[DFT-LDA] Co4FeGa2Zn in P4/mmm: formation energy from the elements = -0.24 eV atom⁻¹
[HSE06 hybrid DFT] In2O6SbSc in R3, m/n superlattice, m = 1, n = 1: formation energy from the elements = -1.96 eV atom⁻¹
[rVV10] Ag2Al4CoNi in Pmmm: formation energy from the elements = -0.32 eV atom⁻¹
[PET-OMAD-S (machine-learned potential)] AgAuIn4 in P-6m2, m/n superlattice, m = 3, n = 3: average volume per atom = 22.2 Å³/atom
[MS2] antiperovskite Lu3AlC in Pm-3m: theoretical electronic band gap = 0.00 eV
[PET-OMat-S (machine-learned potential)] AuBa2Pt in R3m: formation energy from the elements = -0.63 eV atom⁻¹
[HSE06 hybrid DFT] LaCmCl6 in P-6: theoretical electronic band gap = 5.61 eV
[r2SCAN meta-GGA] NbSiAs in P4/nmm: theoretical electronic band gap = 0.00 eV [measured: band gap 0 eV (a metal, no gap)]